Computed values

1. orthorhombic AlGaNP (Pmc21, no. 26): PET-OMat-S (machine-learned potential) compression modulus 114 GPa
2. PtWTe4, nanosheet: DFT-HSE06 computed band gap Eg 0.00 eV
3. α-NaVO3 (C2/c), +1% biaxial strain in the (100) plane: DFT-PBEsol volume 14.2 Å^3/atom; vs observed: unstrained NaVO3 (Cc): volume = 13.74 Å³/atom (diffraction)
4. orthorhombic MnVB4 (Pmmm, no. 47): DFT (LDA) magnetic moment 0.24 Bohr magnetons per atom
5. monoclinic Ni3RuSiGe3 (Pm, no. 6): optB86b-vdW computed band gap Eg 0.00 eV
6. famatinite Cu3SbS4, under biaxial strain of +1.5% in the (001) plane: DFT (LDA) volume 18.8 Å^3/atom; vs observed: unstrained Cu3SbS4 (I-42m): volume = 19.55 Å³/atom (diffraction)
7. rhombohedral BiCa3PO8 (R3m, no. 160): DFT-PBEsol effective mass of electrons 0.29 m₀
8. cubic NiAgK2F6 (Fm-3m, no. 225): DFT-r2SCAN maximum atom-resolved spin moment 1.500 μ_B
9. monoclinic AlMgPO5 (P21/c, no. 14), shear strain of +2.25% between the [010] and [001] directions: DFT-PBE computed minimum direct energy gap 5.244 eV
10. hexagonal SnSSe (P63mc, no. 186), under biaxial strain of -1.5% in the (0001) plane: r²SCAN+D3(BJ) computed minimum direct energy gap 1.204 eV
11. rhombohedral LaN3O6 (R3m, no. 160), under biaxial strain of -3.6% in the (0001) plane: MACE-MPA-0 (machine-learned potential) (remark: doubtful: it relaxed to a cell whose proportions differ from the given one's by over 8%) energy relative to the unstrained structure 9.560 meV/atom, average in-plane stress (σxx + σyy)/2 (tensile > 0) -2.939 GPa
12. trigonal HfSSe (P3m1, no. 156), under biaxial strain of +0.5% in the (0001) plane: DFT-PBE computed band gap Eg 0.60 eV
13. orthorhombic Zn2Mg2S3Se (Amm2, no. 38), under biaxial strain of +2% in the (100) plane: DFT-PBE effective mass of electrons 0.19 m₀
14. hexagonal SnAgNa2 (P63/mmc, no. 194), same cell size and shape as Na2MgSn: RPBE+D3 computed band gap Eg 0.00 eV
15. rutile WO2 (P42/mnm, no. 136): DFT-PBE volume 11.3 Å^3/atom; vs observed: WO2 (P21/c): volume = 11.09 Å³/atom (diffraction)
16. rhombohedral Ta2LiNaO6 (R3, no. 146): DFT-PBE computed minimum direct energy gap 3.398 eV
17. HfMoS2Te2 (P3m1), -0.8% biaxial strain in the (0001) plane: rev-vdW-DF2 cell parameter a 3.464 angstrom, unit-cell parameter c 13.31 angstrom, mass density 7.125 g/cm3, nearest-neighbor distance averaged over all atoms 2.592 angstrom, shortest bond length from Hf to its first coordination sphere 2.490 angstrom, first-shell Hf bond distance (max.) 2.490 angstrom
18. Ga6P5As (P3m1), -1% biaxial strain in the (0001) plane: DFT-PBE volume 21.0 Å^3/atom
19. MnTe (P63/mmc), +1.2% biaxial strain in the (0001) plane: DFT-PBE near-Fermi-level density of states (DOS, window half-width ≈ 0.2 eV) 1.207 states/eV per atom, mean Fermi speed 2.350 10⁵ m/s, spin polarization near the Fermi level -36.66 %, maximum atom-resolved spin moment 2.226 μ_B; vs observed: unstrained MnTe (NiAs type, P63/mmc): ordered moment = 5 μB (for Mn)
20. orthorhombic ordered Sn0.125Si0.375Ge0.5 (Amm2, no. 38), -1.2% uniaxial deformation along [010]: DFT-PBEsol (remark: doubtful: the gap is so narrow that the bands may be crossed or inverted) computed minimum direct energy gap 0.075 eV
21. trigonal ordered Si0.5Ge0.5 (P3m1, no. 156), under biaxial strain of -0.75% in the (0001) plane: DFT-PBEsol cell parameter a 3.903 angstrom, unit-cell parameter c 9.640 angstrom, mass density 3.945 g/cm3, nearest-neighbor distance averaged over all atoms 2.378 angstrom, shortest bond length from Si to its first coordination sphere 2.345 angstrom, first-shell Si bond distance (max.) 2.404 angstrom
22. ZnCdHg2S2Te2 (P3m1), +1% biaxial strain in the (0001) plane: DFT (LDA) energy relative to the unstrained structure 1.457 meV/atom, average in-plane stress (σxx + σyy)/2 (tensile > 0) 0.917 GPa
23. monoclinic TiSi2O6 (C2, no. 5), under biaxial strain of -0.8% in the (001) plane: DFT-PBEsol first-shell Si bond distance (max.) 1.630 angstrom, lattice strain Δd/d0 of the (001) planes 0.023 %
24. hexagonal Tl3ClBr2 (P-6m2, no. 187), under biaxial strain of +2.4% in the (0001) plane: DFT-PBEsol effective mass of electrons 0.29 m₀